First-principles data

- TaNa2NO6 (R32, rhombohedral): PBEsol theoretical minimum direct band gap 1.593 eV
- tetragonal SnO, -0.8% isotropic strain within the (001) plane: PBE+D3(BJ) a-axis lattice constant 3.807 angstrom, c-axis lattice parameter 4.773 angstrom, ρ 6.468 g/cm^3, mean nearest-neighbour distance 2.236 angstrom, shortest Sn–neighbor distance in the first coordination shell 2.236 angstrom, maximum first-shell bond length around tin 2.236 angstrom; vs experiment: unstrained SnO (P4/nmm): a = 3.799, c = 4.841 Å (diffraction), density 6.5 g/cm³
- Co3Pt3Fe2 (P4mm, tetragonal): PBEsol density of states N(E) averaged over approximately EF ± 0.2 eV 0.813 states/eV per atom, spin polarization around the Fermi energy -37.71 %, maximum local spin moment 2.886 μ_B
- PbSn3Ga4 (I-42m, tetragonal): LDA theoretical band-gap energy 0.00 eV